First-principles data

DFT-PBE run on FeCo (I4_1/amd) finished: net magnetic moment μ = 1.99 μ_B/atom; vs lab value: Fe0.5Co0.5 (Pm-3m): saturation moment per atom 2.42 μB (magnetization)
AM05 run on CuCo (P3m1) finished: net magnetic moment μ = 0.80 μ_B/atom
PBE+rVV10L run on Sn2Fe5MnGe2 (Cm), +1% uniaxial strain along [100] finished: net magnetic moment μ = 1.10 μ_B/atom
DFT-r2SCAN run on Mn2AsPS6, two-dimensional (2D) nanosheet, +3% biaxial strain in its plane finished: net magnetic moment μ = 0.80 μ_B/atom
DFT-PBE run on B2 iron monoaluminide, +1% uniaxial strain along [001] finished: net magnetic moment μ = 0.37 μ_B/atom
DFT-PBE run on Ni3Pd2 (Immm), spins alternating (110) planes finished: net magnetic moment μ = 0.00 μ_B/atom
DFT-PBE run on FeGaSn (Cmce) finished: net magnetic moment μ = 0.70 μ_B/atom
PBE+U run on NaCaNi2F7 (Imma) finished: net magnetic moment μ = 0.00 μ_B/atom
DFT-PBE run on ordered K0.5Na0.5Co2Se2 (C2/m), -0.75% biaxial strain in the (001) plane finished: net magnetic moment μ = 0.41 μ_B/atom
DFT-PBE run on ordered Ni3Ga0.5Al0.5 (P4/mmm), at 1.5 GPa finished: net magnetic moment μ = 0.17 μ_B/atom
DFT-PBE run on CrCuOS (Pm), +2.4% shear strain between [010] and [100] finished: net magnetic moment μ = 0.00 μ_B/atom
PBE+U run on VTaO4 (Cmmm) finished: net magnetic moment μ = 0.33 μ_B/atom
DFT-PBE run on NiPtFe2 (Cmmm), -3% uniaxial strain along [001] finished: net magnetic moment μ = 1.60 μ_B/atom
DFT-PBEsol run on CePd2Ga2 (P4/nmm), +1.5% biaxial strain in the (110) plane finished: net magnetic moment μ = 0.14 μ_B/atom
SCAN run on Fe2Mn (C2/m), +1.5% biaxial strain in the (001) plane finished: net magnetic moment μ = 0.00 μ_B/atom
PBE+U run on GaGdBa (Pnma) finished: net magnetic moment μ = 0.00 μ_B/atom
LDA (VWN) run on RuSmSi (P4/nmm), +1.6% biaxial strain in the (001) plane finished: net magnetic moment μ = 2.00 μ_B/atom; vs lab value: unstrained RuSmSi (P4/nmm): saturation moment per atom 0.05 μB (magnetization)
DFT-PBE run on CoNi2Zr4P8 (P-4m2) finished: net magnetic moment μ = 0.07 μ_B/atom
DFT-PBE run on MnAu (C2/m), -0.5% biaxial strain in the (100) plane finished: net magnetic moment μ = 0.00 μ_B/atom
DFT-PBEsol run on VW3S5Se3 (P3m1), +3% biaxial strain in the (0001) plane, other dimensions held finished: net magnetic moment μ = 0.06 μ_B/atom
PBE+U run on NaMnO2 (P-1), -3.6% biaxial strain in the (001) plane finished: net magnetic moment μ = 0.00 μ_B/atom
MS2 run on spinel V3O4, +2.4% biaxial strain in the (001) plane finished: net magnetic moment μ = 1.00 μ_B/atom
DFT-PBEsol run on MnSe (manganese selenide) (I-4m2), on the lattice of MnS finished: net magnetic moment μ = 0.00 μ_B/atom
PBEsol+U run on CrPbO2 (P4/mmm) finished: net magnetic moment μ = 0.00 μ_B/atom